| crystal | symmetry | system | method | volume per atom [A^3/atom] | experimental value |
|---|---|---|---|---|---|
| MgCaO2 | R-3m, rhombohedral | - | SevenNet-l3i5 (machine-learned potential) | 11.8 | - |
| Ta2PtPd | Cmmm, orthorhombic | +1.5% biaxial strain in the (001) plane | BLYP | 17.6 | - |
| CaSn2Se3 | P-3m1, trigonal | - | LDA | 25.7 | - |
| LaNiC2 | Amm2 | - | PBEsol | 13.5 | - |
| RbAgAu2Se2 | C2/m | - | PET-OMat-S (machine-learned potential) | 32.7 | - |
| LaIrGa5 | P4/mmm | - | PBEsol | 19.0 | - |
| AlAsO4 | I-4, tetragonal | +1% biaxial strain in the (001) plane | CHGNet 0.3.0 (machine-learned potential) | 17.2 | unstrained AlAsO4 (P3121): volume = 13.68 Å³/atom (diffraction) |
| MoAs | P4/nmm, tetragonal | - | r²SCAN | 15.6 | - |
| ordered ZnSn0.5Ge0.5O3 | R3, rhombohedral | - | SevenNet-0+D3(BJ) (machine-learned potential) | 10.9 | - |
| Hf2GeN | P6_3/mmc, hexagonal | - | SevenNet-0 (machine-learned potential) | 15.5 | - |
| cubic Laves phase NbCo2 | - | +2% biaxial strain in the (001) plane | BLYP | 13.5 | unstrained NbCo2 (Fd-3m): volume = 12.95 Å³/atom (diffraction) |
| Ag2CuIn | F-43m, cubic | - | PBEsol | 16.5 | - |
| Zr2HfNbSe8 | C2/m, monoclinic | +1% biaxial strain in the (100) plane | optPBE-vdW | 25.8 | - |
| ordered In0.2Al0.8Sb | Imm2, orthorhombic | +1.5% biaxial strain in the (001) plane | PET-OMAD-S (machine-learned potential) | 30.5 | - |
| Pt3Cd2Cu | P-3m1, trigonal | - | LDA | 15.1 | - |
| Cd4SnSe5 | I4/mmm, tetragonal | -1% uniaxial strain along [110] | HISS | 23.4 | - |
| AgCuIn2S4 | I-42m, tetragonal | - | HSE06 | 23.0 | - |
| PbCaS2 | R-3m, rhombohedral | - | LDA | 23.5 | - |
| Ge2N2O | Imm2 | +0.8% biaxial strain in the (001) plane | r²SCAN | 13.9 | unstrained Ge2N2O (Cmc21): volume = 13.68 Å³/atom (diffraction) |
| KRhO2 | R-3m | - | LAK | 13.1 | - |
| β-InSe | P6_3/mmc, hexagonal | +0.5% uniaxial strain along [11-20] | r²SCAN+D4 | 30.0 | - |
| Cu2CaGeTe4 | I-42m, tetragonal | -0.8% biaxial strain in the (100) plane | LDA | 29.0 | - |
| delta-MoN | P63mc | - | PBEsol | 9.8 | volume = 10.01 Å³/atom (diffraction) |
| Nb2PdSi2 | Immm | - | WC | 15.1 | - |